DFT results

With PBEsol+D3(BJ), we obtain for CdHgSSe [P3m1, No. 156] a lowest optical phonon at the zone centre (negative if imaginary) of 19.50 cm⁻¹. Calculations on Ir₂InB [Cmcm, No. 63] (-1% uniaxial strain along [010]) with PBEsol (remark: doubtful: the average over energy may be far from the value at the Fermi level itself, and can even change the other way) yield a density of states within about 0.2 eV of the Fermi level of 0.312 states/eV per atom. Calculations on Ta₄Re [I4/m, No. 87] with PET-OMat-S (machine-learned potential) yield a volume of 17.5 Å³ per atom. Calculations on ZrGeSiN₄ [Imma, No. 74] (+1% biaxial strain in the (001) plane) with r2SCAN yield a longest distance from N to its first shell of neighbours of 2.176 Å and a strain normal to the (001) plane of -0.977 %. Calculations on BiNbO₄ [I4₁/a, No. 88] with CHGNet 0.3.0 (machine-learned potential) (remark: without LO-TO splitting) yield a highest zone-center phonon frequency of 691 cm⁻¹. Experiment gives BiNbO4 (Pnna) a highest zone-centre phonon of 894 cm⁻¹ (powder, Raman scattering at room temperature). With r2SCANh, we obtain for KAuCdS₂ [P2/c, No. 13] (+1% uniaxial strain along [100], other dimensions held) a computed band gap of 2.93 eV. Calculations on ZnSnN₂ [P2₁/c, No. 14] with SevenNet-0+D3(BJ) (machine-learned potential) yield a shear modulus (Hill average) of 48.91 GPa, a Young's modulus (Hill average) of 130.3 GPa, an energy relative to the R3m structure of -13.68 meV/atom, a Poisson's ratio (Hill average) of 0.333, a longitudinal speed of sound in a polycrystal of 5.625 km/s and a transverse speed of sound in a polycrystal of 2.817 km/s. With r2SCAN, we obtain for stannite Cu₂HgSnS₄ a formation energy of -0.39 eV per atom. Calculations on GaAl₃B₂N₆ [P3m1, No. 156] with PBEsol yield a formation energy of -1.01 eV per atom. Calculations on NiGeTe₂ [P4/nmm, No. 129] with PBEsol+DMFT yield a computed band gap of 0.00 eV. With r2SCANh, we obtain for BaBi₂HfO₆ [R3, No. 146] a computed band gap of 3.98 eV. With MACE-MPA-0 (machine-learned potential), we obtain for V5Mo [P-3m1] a shear modulus (Hill average) of 36.34 GPa, a Young's modulus (Hill average) of 102.8 GPa, an elastic constant C11 of 248.8 GPa, an elastic constant C12 of 172.9 GPa, an elastic constant C13 of 183.1 GPa and an elastic constant C33 of 220.8 GPa. Calculations on Ga2BiSb [P-4m2] (P-4m2 order with 33% unlike pairs) with PET-MAD-S 1.6 (machine-learned potential) yield a volume of 30.5 Å³ per atom. With EV93, we obtain for Ag₄Hg₂Sn₂SOTe₆ [Cm, No. 8] a computed band gap of 0.29 eV. Calculations on CuSn₂Te₃ [Immm, No. 71] (+3.6% uniaxial strain along [100]) with PET-OMAD-S (machine-learned potential) yield an energy relative to the unstrained cell of 5.143 meV/atom and a uniaxial stress, positive in tension of 1.724 GPa. With PBEsol, we obtain for LuSc₂InN₄ [P2/m, No. 10] (remark: doubtful) a static dielectric constant of 52.7. Calculations on BeZrIrAl [P-42m, No. 111] with LDA yield a computed band gap of 0.00 eV. Calculations on WNiRu3 [Cm] with vdW-DF3-opt1 yield a computed band gap of 0.00 eV. Calculations on Cd2Sn2AsSb3 [C2] with rSCAN yield a computed band gap of 0.00 eV. With optPBE-vdW, we obtain for BaSr₂O₃ [C2/c, No. 15] (remark: doubtful: it includes the strain energy of another functional's geometry) an energy relative to the Immm order of -0.439 meV/atom. Calculations on Cu2ZnSnS4 [Aem2] with LDA yield a volume of 19.4 Å³ per atom. Measurements on Cu2ZnSnS4 (I-4) find a volume of 20.02 Å³/atom (293 K, diffraction). With r2SCAN, we obtain for In₅N₂As₂Sb [R3m, No. 160] (-2% uniaxial strain along [0001]) an energy relative to the unstrained cell of 3.772 meV/atom and a uniaxial stress, positive in tension of -2.430 GPa. Calculations on Zr2GeAs3 [P-4m2] with HSE06 yield a computed band gap of 0.00 eV. Calculations on Sc₈Ru₆CoRh [Cmmm, No. 65] with r2SCAN yield a lattice constant a of 6.369 Å, a lattice constant b of 12.75 Å, a lattice constant c of 6.391 Å, a density of 7.216 g/cm³, a mean distance to the nearest neighbour of 2.750 Å and a shortest distance from Ru to its first shell of neighbours of 2.742 Å.